DFT results

According to HSE06, VPd6Sb (P4/mmm) has a density of electronic states g(E) within roughly 0.4 eV on either side of the Fermi level of 0.341 states/eV per atom, a spin polarization P close to the Fermi level of 25.81 % and a maximum local spin moment of 1.969 μ_B. At the LDA level, a Ti3Ir(010) slab (Immm) (8.8 Å film) shows a density of electronic states g(E) within roughly 0.2 eV on either side of the Fermi level of 1.369 states/eV per atom. According to HSE06, a Mg2HgZnTe4(11-20) slab (P3m1) (4.5 Å film) has a calculated minimum direct energy gap of 3.144 eV. According to r2SCAN+rVV10, a Ba-for-K substitution in cubic perovskite potassium iron(II) fluoride (1 in 8) (remark: doubtful: the cells may be in different spin or electronic states, so their differences needn't come from the stated change) has a density of electronic states g(E) within roughly 0.4 eV on either side of the Fermi level of 0.376 states/eV per atom. According to r²SCAN, a (001)-oriented surface of lanthanum(III) selenide (La2Se3) (P21/m) (8.4 Å film) has an ionization potential (IP) of 4.13 eV. According to BLYP+D3, a neutral P interstitial in AlPS4 (C2/m) (48-atom cell) has a total spin moment m_s of the cell of 1 μ_B and a maximum local spin moment of 0.433 μ_B. At the r²SCAN level, an YSc5P6(010) slab (C2/m) (11.3 Å film) shows a mean nearest-neighbor separation of 2.612 Å, a separation of the film's two opposite outermost atomic planes of 9.761 Å and a smallest interatomic separation of 2.547 Å. According to r²SCAN, a MoGeSi(100) slab (P4/nmm) (13.6 Å film) has a surface energy per unit area of 2.10 J m-2. According to HSE06, a Cs2BaCd2O4(010) slab (C2/m) (7.9 Å film) has a surface energy per unit area of 0.39 J m-2. According to r2SCAN+rVV10, the (10-10) surface of MoCo5 (P-62m) (11.3 Å film) (remark: doubtful) has a calculated VBM–CBM gap of 0.00 eV. According to HSE06, MnFe2F8 (I-42m) (remark: not the ground state) has a maximum local spin moment of 4.475 μ_B. At the MS-B86bl level, the (101) surface of MgTaN2 (I41/amd) (7.7 Å film) shows a density of electronic states g(E) within roughly 0.2 eV on either side of the Fermi level of 0.149 states/eV per atom. According to r²SCAN, a neutral vacancy on the Ti sublattice (14-fold site) in Ti5Ge3 (Fmmm) (32-atom cell, Ti-rich) has a defect formation energy of 2.34 eV. At the PBEsol level, ZrNb4TaGe4 (P4/m) (remark: doubtful: the average over energy may be far from the value at the Fermi level itself, and can even change the other way) shows a density of electronic states g(E) within roughly 0.4 eV on either side of the Fermi level of 0.528 states/eV per atom. At the r2SCAN+D3(BJ)-ATM level, a neutral Rb vacancy in CsRbLi4Sb2 (Pmm2) (32-atom cell) (remark: doubtful) shows a total spin moment m_s of the cell of 0.500 μ_B and a maximum local spin moment of 0.046 μ_B. At the r2SCAN+SOC level, the (100) surface of Y2PdGe (P21/m) (10.8 Å film) shows an E_vac − E_F of 3.04 eV. At the r2SCAN+rVV10 level, a SrCo2Sb2(101) slab (I4/mmm) (8.0 Å film) shows a surface energy per unit area of 0.92 J m-2. At the r²SCAN level, a Pt-for-Cd substitution in sphalerite-type cadmium telluride (1 in 16) shows a unit-cell edge length a of 6.518 Å, an average bond length at the dopant site (4 nearest neighbors) of 2.624 Å and a volume change per atom of -1.791 %. According to PBEsol, a Bi-for-Te substitution in a sheet of Te2SeO7 (1 in 8) (remark: doubtful) has an ionization potential (IP) of 7.55 eV. At the PBEsol level, Fe substituting for Al in chalcopyrite CuAlS2 (I-42d) (1 in 8) shows a calculated largest gap near E_F of 0.582 eV and a calculated energy separation between the highest filled and lowest empty states of 0.099 eV. Experiment gives undoped CuAlS2 (I-42d) a band gap of 3.5 eV (optical absorption and thermoreflectance). According to HSE06, Na2CrF4 (P21/c) has a volume per atom of 13.0 Å³/atom. In experiments on Na2CrF4 (P21/c), the volume is 12.92 Å³/atom (diffraction). According to HSE06, a neutral vacancy on the In sublattice (site 2 of 3) in In5Al (Cmmm) (36-atom cell, In-rich) (remark: doubtful: it includes the strain energy of another functional's geometry) has a defect formation energy of 0.35 eV. At the r2SCAN+rVV10 level, a neutral vacancy on the O sublattice (site 1 of 2) in SrCaCr2O8 (I-4m2) (36-atom cell, from the pure elements) shows a defect formation energy of 3.73 eV. According to r²SCAN, a neutral vacancy on the Ga sublattice (site 1 of 2) in In4Ga2AlAs7 (Cm) (42-atom cell, from the pure elements) has a defect formation energy of 3.46 eV.